We ran rev-vdW-DF2 on TaSi4C4Sn (space group R3m, No. 160) and found that its formation energy per atom is 0.01 eV per atom.

We ran PBE on CaMg4Co (space group Cmmm, No. 65) and found that its mean atomic volume is 22.1 Å³ per atom.

When ordered In0.4Ga0.4Al0.2N (space group C222_1, No. 20) is calculated with PBE, the hole effective mass mh* harmonically averaged over directions is 0.268 mₑ.

When ZrSn3S3Se5 (space group P3m1, No. 156) is calculated with LDA (remark: doubtful: the gap is so narrow that the bands may be inverted), the average electron effective mass is 0.40 mₑ.

When Au2CrF6 (space group P4_2/mnm, No. 136) is calculated with r2SCAN, the maximum spin magnetic moment on a single atom is 2.850 μB.

When PbAu2Se4 (space group I4_1/a, No. 88) is calculated with PBEsol (remark: doubtful: it includes the strain energy of another functional's geometry), the formation energy per atom is -0.18 eV per atom.

When CaCo4O8 (space group R-3m, No. 166) (uniaxial [0001] strain of +2%) is calculated with PBE, the maximum spin magnetic moment on a single atom is 0.437 μB.

We ran r2SCAN on ordered Ba0.5Sr0.5HfO3 (space group P4/mmm, No. 123) ([001], [110] shear strain component = +2.25%) (remark: doubtful: the result may have an error that comes from the set-up or the analysis) and found that its average electron effective mass is 0.49 mₑ.

When Zn6S5Te (space group P3m1) is calculated with LAK, the average electron effective mass is 0.22 mₑ.

When ordered AlP0.8As0.2 (space group R3m, No. 160) is calculated with PBE, the formation energy per atom is -0.60 eV per atom.

When ZrHf3Si2Ge2 (space group Pmm2) (at 12 GPa) is calculated with PBEsol, the DOS within ~0.2 eV of EF is 0.412 states/eV per atom.

We ran Stillinger-Weber (force field) on Cd3Se2Te (space group P3m1, No. 156) and found that its mean atomic volume is 29.7 Å³ per atom.

When a sheet of CoSBr is calculated with PBE, the WF is 5.47 eV.

We ran PET-OMat-S+D3(BJ) (machine-learned potential) on Li8GeO6 (space group R-3, No. 148) (under biaxial strain of +0.8% in the (0001) plane) and found that its mean atomic volume is 8.0 Å³ per atom. Experimentally, unstrained Li8GeO6 (P63cm) has a volume of 9.37 Å³/atom (diffraction).

When ordered Zr0.25Ti1.75N (space group Amm2, No. 38) (uniaxial [001] strain of -1%) is calculated with RPBE, the mean atomic volume is 13.1 Å³ per atom.

We ran PBE on rutile PdO2 and found that its DOS within ~0.2 eV of EF is 0.769 states/eV per atom.